Simulation summary

When MgCoSi in #129 is calculated with r2SCAN meta-GGA, the shear modulus is 66 GPa and the Young's modulus is 165 GPa.
We ran HSE06 hybrid DFT on Na3O(CN) in #160 and found that its calculated least direct gap is 4.48 eV.
We ran r2SCAN+U on LuVO3 in #62 and found that its largest atomic moment is 1.52 μB, its magnetisation is 0.43 T and its lead of parallel spins over the best other order is 5 meV per magnetic atom. Measurements on it find an ordered moment of 1.2 μB (single crystal, for V, single-crystal neutron diffraction and spherical neutron polarimetry).
We ran r2SCAN meta-GGA on LiAlH4 in #152 and found that its density is 0.81 g/cm³, its energy above competing phases is 31 meV/atom and its cohesive energy is 2.61 eV/atom. In the lab, LiAlH4 (P21/c) shows a cohesive energy of 1472.7 kJ/mol (standard enthalpy of atomisation at 298 K). In the lab, LiAlH4 (monoclinic, P21/c) shows a density of 0.92 g/cm³ (298 K).